First-principles data

cubic perovskite CsGeI3 was studied in AM05, where its calculated smallest direct gap equals 0.374 eV. In the lab, CsGeI3 (R3m) shows a band gap of 1.53 eV.
LiBiO3 (space group R-3c) (on the lattice of LiNbO3) was studied in DFT-PBEsol, where its calculated smallest direct gap equals 1.358 eV. Experimentally, unstrained LiBiO3 (Pccn) has an optical gap of 1.7 eV (diffuse reflectance).
InGaP2 (space group Pmn21) (-2% uniaxial strain along [100]) was studied in HSE06@PBE, where its calculated smallest direct gap equals 1.770 eV. In experiments on unstrained InGaP2 (alloy, F-43m), the band gap is 1.9 eV (295 K).
Within HSE06@PBE, tetragonal tin zinc oxide (SnZnO2) (space group No. 99) (external pressure of 1.5 GPa) is found to have a calculated smallest direct gap of 2.217 eV.
Within RPBE, a sheet of Pt4Tl2Bi3Br3 (on the lattice of Pt4Tl2Bi3I3) is found to have a calculated smallest direct gap of 1.220 eV.
Within vdW-DF-cx, tetragonal zinc lead oxide (ZnPbO2) (space group No. 99) (+0.8% uniaxial strain parallel to [110]) (remark: doubtful: it relaxed to a cell whose proportions differ from the given one's by over 8%) is found to have a calculated smallest direct gap of 1.930 eV.
cubic ordered Al0.75In0.25N (space group No. 215) (external pressure of 3 GPa) was studied in r²SCAN+D4, where its calculated smallest direct gap equals 3.025 eV.
monoclinic tantalum vanadium oxide (TaVO5) (space group No. 11) (-1.2% isotropic strain within the (001) plane) was studied in DFT-PBEsol, where its calculated smallest direct gap equals 1.712 eV.